Calculated properties

| Crystal | Space group | Case | Theory | Remark | Result | expt. |
|---|---|---|---|---|---|---|
| beta-Cu2HgI4 | I-42m | -1.2% biaxial strain in the (100) plane | r2SCAN meta-GGA | - | length of lattice vector c 12.47 Å; mass density 5.996 g/cm3; mean nearest-neighbour distance 2.643 Å; shortest bond length from I to its first coordination sphere 2.609 Å; longest I–neighbour distance in the first coordination sphere 2.847 Å; out-of-plane strain ε$_⊥$ for the (100) orientation 1.384 % | unstrained Cu2HgI4 (tetragonal (red), I-42m): density 6.116 g/cm³; unstrained Cu2HgI4 (β, I-42m): a = 6.078, c = 12.254 Å |
| B2NAs | P-6m2 | - | rev-vdW-DF2 | doubtful | length of lattice vector c 6.650 Å | - |
| CuPt-ordered InGaSb$_2$ | - | -1% biaxial strain in the (11-20) plane | DFT (PBEsol) | - | length of lattice vector c 21.72 Å; mass density 5.702 g/cm3; mean nearest-neighbour distance 2.677 Å; shortest bond length from Sb to its first coordination sphere 2.630 Å; longest Sb–neighbour distance in the first coordination sphere 2.800 Å; out-of-plane strain ε$_⊥$ for the (11$\bar{2}$0) orientation 0.720 % | - |
| CuMnSb | I-4m2 | +1% biaxial strain in the (100) plane | DFT (PBE) | - | length of lattice vector c 6.114 Å; mass density 6.984 g/cm3; mean nearest-neighbour distance 2.640 Å; shortest bond length from Cu to its first coordination sphere 2.639 Å; longest Cu–neighbour distance in the first coordination sphere 2.655 Å; out-of-plane strain ε$_⊥$ for the (100) orientation -0.826 % | - |
| HfZr$_2$TiS$_8$ | Amm2, No. 38 | - | DFT (PBE) | doubtful | length of lattice vector c 17.69 Å | - |
| Cd$_2$SeTe | R3m, No. 160 | at 3 GPa | DFT (PBEsol) | doubtful | length of lattice vector c 21.40 Å | - |
| MnCoPt$_6$ | P4mm, No. 99 | +1% uniaxial strain along [100] | DFT (PBEsol) | - | length of lattice vector c 7.686 Å; mass density 18.59 g/cm3; mean nearest-neighbour distance 2.703 Å; shortest bond length from Co to its first coordination sphere 2.681 Å; longest Co–neighbour distance in the first coordination sphere 2.738 Å; mean transverse strain ε$_{trans}$ -0.345 % | - |
| TaSi$_3$C$_4$ | P3m1, No. 156 | +1.6% uniaxial strain along [11-20] | DFT (PBEsol) | - | length of lattice vector c 21.07 Å; mass density 5.723 g/cm3; mean nearest-neighbour distance 1.928 Å; shortest bond length from Si to its first coordination sphere 1.893 Å; longest Si–neighbour distance in the first coordination sphere 1.925 Å; mean transverse strain ε$_{trans}$ -0.308 % | - |
| Sr$_2$TiSnO$_6$ | P4/m, No. 83 | -1.5% biaxial strain in the (110) plane | DFT (PBE) | - | length of lattice vector c 4.013 Å; mass density 5.700 g/cm3; mean nearest-neighbour distance 2.107 Å; shortest bond length from Ti to its first coordination sphere 1.939 Å; longest Ti–neighbour distance in the first coordination sphere 2.007 Å; out-of-plane strain ε$_⊥$ for the (110) orientation 1.010 % | - |
| TiMoN2 | P3m1 | -3% biaxial strain in the (10-10) plane | DFT (PBEsol) | - | length of lattice vector c 15.99 Å; mass density 7.710 g/cm3; mean nearest-neighbour distance 2.095 Å; shortest bond length from Mo to its first coordination sphere 2.133 Å; longest Mo–neighbour distance in the first coordination sphere 2.152 Å; out-of-plane strain ε$_⊥$ for the (10$\bar{1}$0) orientation 2.310 % | - |
| chalcopyrite CuInSe2 | I-42d | +0.8% biaxial strain in the (100) plane | DFT (PBEsol) | - | length of lattice vector c 11.70 Å; mass density 5.762 g/cm3; mean nearest-neighbour distance 2.457 Å; shortest bond length from Cu to its first coordination sphere 2.403 Å; longest Cu–neighbour distance in the first coordination sphere 2.404 Å; out-of-plane strain ε$_⊥$ for the (100) orientation -1.094 % | unstrained CuInSe2 (chalcopyrite, I-42d): a = 5.785, c = 11.56 Å (298 K), density 5.77 g/cm³ |
| AgCu2AuSn2 | I4mm | +2% biaxial strain in the (100) plane | DFT (PBE) | - | length of lattice vector c 13.08 Å; mass density 9.660 g/cm3; mean nearest-neighbour distance 2.739 Å; shortest bond length from Cu to its first coordination sphere 2.669 Å; longest Cu–neighbour distance in the first coordination sphere 2.968 Å; out-of-plane strain ε$_⊥$ for the (100) orientation -2.440 % | - |
| Cs$_4$InNbBr$_{12}$ | R$\bar{3}$m, No. 166 | +0.8% uniaxial strain along [11-20] | DFT (PBE) | - | length of lattice vector c 39.17 Å; mass density 3.878 g/cm3; mean nearest-neighbour distance 2.865 Å; shortest bond length from Br to its first coordination sphere 2.545 Å; longest Br–neighbour distance in the first coordination sphere 2.735 Å; mean transverse strain ε$_{trans}$ -0.236 % | - |
| RuNiGe$_4$ | R$\bar{3}$m, No. 166 | +2% biaxial strain in the (10-10) plane | r2SCAN meta-GGA | - | length of lattice vector c 20.60 Å; mass density 7.669 g/cm3; mean nearest-neighbour distance 2.475 Å; shortest bond length from Ni to its first coordination sphere 2.460 Å; longest Ni–neighbour distance in the first coordination sphere 2.506 Å; out-of-plane strain ε$_⊥$ for the (10$\bar{1}$0) orientation -2.629 % | - |
| GeSiO$_4$ | P321, No. 150 | - | DFT (PBEsol) | doubtful | length of lattice vector c 8.977 Å; mean nearest-neighbour distance 1.678 Å | - |
| HZO | P$\bar{4}$m2, No. 115 | +2.4% biaxial strain in the (100) plane | DFT (PBE) | - | length of lattice vector c 5.389 Å; mass density 7.875 g/cm3; mean nearest-neighbour distance 2.057 Å; shortest bond length from Hf to its first coordination sphere 2.042 Å; longest Hf–neighbour distance in the first coordination sphere 2.078 Å; out-of-plane strain ε$_⊥$ for the (100) orientation -1.864 % | - |
| Sr$_2$HfMnO$_6$ | P4/mmm, No. 123 | +3% uniaxial strain along [100] | DFT (PBEsol) | not the ground state | length of lattice vector c 7.754 Å; mass density 6.632 g/cm3; mean nearest-neighbour distance 2.090 Å; shortest bond length from O to its first coordination sphere 1.825 Å; longest O–neighbour distance in the first coordination sphere 2.054 Å; mean transverse strain ε$_{trans}$ -0.531 % | - |
| PbSnAs$_2$ | R3m, No. 160 | - | DFT (PBEsol) | doubtful | length of lattice vector c 17.91 Å | - |
| barium orthogermanate | I4/mmm, No. 139 | - | DFT (PBE) | doubtful | length of lattice vector c 13.16 Å | - |
| HfSiC2 | P3m1 | - | DFT (PBE) | doubtful | length of lattice vector c 11.12 Å | - |
| CaZn$_2$P$_2$ | P$\bar{3}$m1, No. 164 | -3% biaxial strain in the (10-10) plane | DFT (PBEsol) | - | length of lattice vector c 6.533 Å; mass density 4.366 g/cm3; mean nearest-neighbour distance 2.469 Å; shortest bond length from P to its first coordination sphere 2.379 Å; longest P–neighbour distance in the first coordination sphere 2.456 Å; out-of-plane strain ε$_⊥$ for the (10$\bar{1}$0) orientation 1.565 % | unstrained CaZn2P2 (P-3m1): a = 4.038, c = 6.836 Å (diffraction) |
| Ti$_2$Pt$_2$SiGe | P$\bar{4}$m2, No. 115 | -1.2% uniaxial strain along [100] | DFT (PBEsol) | - | length of lattice vector c 5.926 Å; mass density 9.625 g/cm3; mean nearest-neighbour distance 2.529 Å; shortest bond length from Pt to its first coordination sphere 2.512 Å; longest Pt–neighbour distance in the first coordination sphere 2.572 Å; mean transverse strain ε$_{trans}$ 0.391 % | - |
| rutile FeF2 | P42/mnm | +1% uniaxial strain along [100] | DFT (PBE) | - | length of lattice vector c 3.341 Å; mass density 4.161 g/cm3; mean nearest-neighbour distance 1.999 Å; shortest bond length from F to its first coordination sphere 1.999 Å; longest F–neighbour distance in the first coordination sphere 2.148 Å; mean transverse strain ε$_{trans}$ -0.405 % | unstrained FeF2 (rutile, P42/mnm): a = 4.679, c = 3.304 Å, density 4.28 g/cm³ |
| rhombohedral ordered In0.5Ga0.5AlO3 | R3 | -3% biaxial strain in the (10-10) plane | DFT (PBE) | - | length of lattice vector c 13.17 Å; mass density 5.689 g/cm3; mean nearest-neighbour distance 1.909 Å; shortest bond length from O to its first coordination sphere 1.855 Å; longest O–neighbour distance in the first coordination sphere 2.349 Å; out-of-plane strain ε$_⊥$ for the (10$\bar{1}$0) orientation 2.461 % | - |